Calculated properties

P2SeS2, atomically thin sheet, on the lattice of As2SeS2 / DFT-HSE06 / computed Eg^dir 3.307 eV
ZrAlB4 (#47), +2% biaxial strain in the (001) plane / DFT-PBEsol / average volume per atom 10 Å^3/atom
Sb2AlP3 (P-3m1) / PET-OMat-S (machine-learned potential) / elastic stiffness c44 55.67 GPa / Poisson's ratio (Voigt–Reuss–Hill average) 0.278 / polycrystalline longitudinal elastic wave velocity vl 5.299 km/s / polycrystalline shear wave velocity 2.937 km/s / Debye temperature ΘD from the average sound velocity 357.0 K
HfPtS4 (#10) / r2SCAN+D3(BJ) / CBM effective mass 0.45 m₀
MnO2 (#102), -3% biaxial strain in the (001) plane / DFT-PBE / average volume per atom 9 Å^3/atom; vs measured: unstrained MnO2 (P42/mnm): volume = 9.26 Å³/atom (diffraction)
W2MoO9 (#65) / DFT-PBE / bulk modulus B0 171 GPa
MnNiCoPd (#99) / vdW-DF-C09 / magnetic moment per atom 1.6 μB per atom
Rh2O3(II)-type In2O3, +1.5% biaxial strain in the (001) plane, other dimensions held / DFT-r2SCAN / energy relative to the unstrained structure 6.420 meV/atom / half-trace of the in-plane stress tensor (compression negative) 5.853 GPa
BiSbNi2O6 (R3) / PBE+U / average volume per atom 12 Å^3/atom
Hf2TiVO8 (#8) / LDA+U / magnetic moment per atom 0.1 μB per atom
tetragonal K2SnBr6 (P4/mnc) / DFT-PBEsol / computed Eg^dir 1.454 eV
LaRu3Sn2 (#191) / r2SCAN+rVV10 / magnetic moment per atom 0.3 μB per atom
TiYO3 (P3m1), at 20 GPa / DFT-PBE / average volume per atom 11 Å^3/atom; vs measured: TiYO3 (Pnma) at ambient pressure: volume = 11.47 Å³/atom (127 K, diffraction)
TiCoNiAl (#99) / DFT-PBE / magnetic moment per atom 0.2 μB per atom
CdSnO2 (#99) / rVV10 / computed bandgap 0.7 eV
AlBP2 (#156), +2% biaxial strain in the (0001) plane / PET-OMat-S (machine-learned potential) / energy relative to the unstrained structure 8.252 meV/atom / half-trace of the in-plane stress tensor (compression negative) 3.975 GPa
In4PAs2Sb (#121) / PET-OMAD-S (machine-learned potential) / formation energy from the elements -0.2 eV atom⁻¹
PbSiGe2 (#25), +1.5% uniaxial strain along [100] / rev-vdW-DF2 / average volume per atom 27 Å^3/atom
ZrNCl (R-3m), -1.5% biaxial strain in the (0001) plane / r2SCAN+D3(BJ) / CBM effective mass 0.77 m₀
rock-salt VC (Fm-3m), at 5 GPa / DFT (LDA) (remark: without LO-TO splitting) / highest-frequency Γ mode without LO–TO splitting 593 cm^-1
Ba2ZrTiO6 (#123) / DFT-PBEsol (remark: doubtful) / CBM effective mass 0.67 m₀
hexagonal GaP, -1% uniaxial strain along [11-20] / GW (G0W0@PBE) / computed bandgap 2.0 eV; vs measured: GaP (P63mc): band gap = 2.19 eV (nanostructure, film, 10 K, photoluminescence excitation)
WRu2Al (#225) / DFT-PBE / average volume per atom 14 Å^3/atom
Pb2AlNbO6 (#123), +2% biaxial strain in the (100) plane, other dimensions held / DFT-PBE / average nearest-neighbor distance 2.133 angstrom / min. Nb–1NN distance 1.992 angstrom / d_max from Nb to its first coordination shell 2.032 angstrom
PtNi2 (#139) / DFT-r2SCAN / density of states within about 0.2 eV of the Fermi energy 1.173 states/eV per atom / average vF 3.410 10⁵ m/s / spin polarization P close to the Fermi level -70.72 % / max. atomic spin moment ms 0.883 μ_B
LaB6 (#221), +3% biaxial strain in the (001) plane / DFT-PBEsol / average volume per atom 11 Å^3/atom; vs measured: unstrained LaB6 (Pm-3m): volume = 10.26 Å³/atom (diffraction)
ZrTaC2 (R-3m), +2% uniaxial strain along [0001], other dimensions held / DFT-PBEsol / computed bandgap 0.0 eV
TiSi2TaC4 (#156), +1.5% uniaxial strain along [0001] / MACE-MPA-0 (machine-learned potential) / average volume per atom 12 Å^3/atom
InGa3O6 (#146), -2.4% biaxial strain in the (0001) plane, other dimensions held / DFT-PBEsol / computed bandgap 2.6 eV; vs measured: (In0.25Ga0.75)2O3 (alloy): band gap = 4.55 eV (PLD film)
MoWS4 (#187) / DFT (LDA) / computed bandgap 0.7 eV; vs measured: MoWS4 (alloy, P63/mmc): band gap = 1.4 eV (photoluminescence at ambient conditions)
Mn (#225) / DFT-PBE (remark: doubtful) / bulk modulus B0 284 GPa; vs measured: Mn (I-43m): bulk modulus = 131 GPa (powder, X-ray diffraction in a diamond anvil cell to 42 GPa)
ZrPtGe (#216), at 4 GPa / DFT-PBE / average volume per atom 19 Å^3/atom; vs measured: ZrPtGe (Pnma) at ambient pressure: volume = 16.91 Å³/atom (295 K, diffraction)